{"formula": "rock-salt lithium hydride", "xc": "DFT-PBEsol", "low-frequency dielectric constant": 14.2, "lab value": "static permittivity = 12.9"}
{"formula": "BaTi5O11", "sg": "P21/c", "xc": "DFT (LDA)", "low-frequency dielectric constant": 43.7, "lab value": "static permittivity = 42 (monoclinic, ceramic, microwave frequency)"}
{"formula": "rhombohedral Bi2Te3", "sg": "R-3m", "xc": "DFT (r2SCAN)", "low-frequency dielectric constant": 73.9, "lab value": "static permittivity = 290 (in the basal plane)"}
{"formula": "zinc monoxide", "xc": "PBE+D3", "low-frequency dielectric constant": 10.3, "lab value": "static permittivity = 9.26"}
{"formula": "scheelite strontium tungsten oxide", "xc": "DFT (r2SCAN)", "low-frequency dielectric constant": 8.7, "lab value": "static permittivity = 7.9 (ceramic, microwave frequency)"}
{"formula": "perovskite gadolinium scandium oxide", "xc": "DFT-PBEsol", "low-frequency dielectric constant": 28.3, "lab value": "static permittivity = 23.8 (capacitance at room temperature)"}
{"formula": "zinc-blende boron monophosphide", "xc": "DFT (r2SCAN)", "low-frequency dielectric constant": 8.8, "lab value": "static permittivity = 11"}
{"formula": "LiNb3O8", "sg": "P21/c", "xc": "PBE+D3", "low-frequency dielectric constant": 35.9, "lab value": "static permittivity = 34 (ceramic, at microwave frequency)"}
{"formula": "Br₂CuO₂Sr₂", "sg": "I4/mmm, #139", "xc": "r2SCAN+U+rVV10, with HSE06's ε∞", "low-frequency dielectric constant": 8.8}
{"formula": "NdScO3", "sg": "Pnma", "xc": "r2SCAN+rVV10", "low-frequency dielectric constant": 23.0, "lab value": "static permittivity = 27 (polycrystal, 298 K)"}
{"formula": "zinc-blende ZnSe", "sg": "F-43m", "xc": "r2SCAN+rVV10", "low-frequency dielectric constant": 9.3, "lab value": "static permittivity = 8.8 (extrapolated to 0 K, capacitance)"}
{"formula": "rock-salt rubidium fluoride", "xc": "DFT-PBE", "low-frequency dielectric constant": 7.5, "lab value": "static permittivity = 6.5 (NaCl structure, 300 K, 500 Hz to 20 MHz)"}
{"formula": "tetragonal magnesium difluoride", "xc": "BLYP", "low-frequency dielectric constant": 5.7, "lab value": "static permittivity = 5.5"}
{"formula": "wurtzite AlN", "sg": "P63mc", "xc": "r2SCAN+D3", "low-frequency dielectric constant": 8.1, "lab value": "static permittivity = 8.5 (wurtzite, approximate)"}
{"formula": "beta-plumbous fluoride", "xc": "DFT (r2SCAN)", "low-frequency dielectric constant": 28.7, "lab value": "static permittivity = 29.3 (cubic)"}
{"formula": "strontium aluminum niobate", "sg": "Fm3̄m, #225", "xc": "hybrid DFT (HSE06)", "low-frequency dielectric constant": 26.9, "lab value": "static permittivity = 19 (ceramic, at 8.3 GHz, sintered in oxygen)"}
{"formula": "BiTeI", "sg": "P3m1", "xc": "r2SCAN0", "low-frequency dielectric constant": 27.6}
{"formula": "indium monobromide", "sg": "Cmcm, #63", "xc": "r2SCAN0", "low-frequency dielectric constant": 53.4, "lab value": "static permittivity = 34.7"}
{"formula": "chalcocyanite (cupric sulfate)", "xc": "BLYP", "low-frequency dielectric constant": 12.1, "lab value": "static permittivity = 10.3 (293 K, anhydrous)"}
{"formula": "Ba₄NaO₁₂Sb₃", "sg": "Im3̄m, #229", "xc": "revPBE", "low-frequency dielectric constant": 41.3, "lab value": "static permittivity = 14.8 (cubic, at 1 MHz)"}
{"formula": "common salt", "xc": "DFT (r2SCAN)", "low-frequency dielectric constant": 5.5, "lab value": "static permittivity = 5.89"}
{"formula": "praseodymium scandium oxide", "sg": "Pnma, #62", "xc": "r2SCANh", "low-frequency dielectric constant": 22.8, "lab value": "PrScO3 (Pnma): static permittivity = 29 (film, along b, microwave microscopy)"}
{"formula": "Cs₂O₁₂TeW₃", "sg": "P6₃, #173", "xc": "HSE06+D3", "low-frequency dielectric constant": 19.9}
{"formula": "double perovskite AlCa₂NbO₆", "xc": "r2SCAN0", "low-frequency dielectric constant": 22.4, "lab value": "static permittivity = 27 (ceramic, at 7.02 GHz)"}
{"formula": "trinickel diborate kotoite", "xc": "r2SCAN+D4, with HSE06's ε∞", "low-frequency dielectric constant": 7.2}
{"formula": "barium diazide", "sg": "P2₁/m, #11", "xc": "hybrid DFT (HSE06)", "low-frequency dielectric constant": 7.6, "lab value": "static permittivity = 7.7"}
{"formula": "B₂BaCuO₅", "sg": "C2, #5", "xc": "hybrid DFT (HSE06)", "low-frequency dielectric constant": 8.2, "lab value": "static permittivity = 7.3 (ceramic, microwave frequency)"}
{"formula": "dolomite (calcium magnesium dicarbonate)", "xc": "DFT (LDA)", "low-frequency dielectric constant": 7.7, "lab value": "static permittivity = 6.8 (dolomite, mean value for natural mineral)"}
{"formula": "dipotassium dimolybdate", "sg": "P1̄, #2", "xc": "r2SCAN0", "low-frequency dielectric constant": 10.0, "lab value": "static permittivity = 9.8 (ceramic, microwave, cold sintered, 94.1% dense)"}
{"formula": "Be2(BO3)(OH)", "sg": "Pbca", "xc": "DFT (r2SCAN)", "low-frequency dielectric constant": 4.7}
{"formula": "CdCl2-type CoCl2", "sg": "R-3m", "xc": "r2SCAN+D4, with HSE06's ε∞", "low-frequency dielectric constant": 5.4}
{"formula": "zinc-blende copper monochloride", "sg": "F4̄3m, #216", "xc": "r2SCAN+D4", "low-frequency dielectric constant": 6.7, "lab value": "static permittivity = 7.9 (γ)"}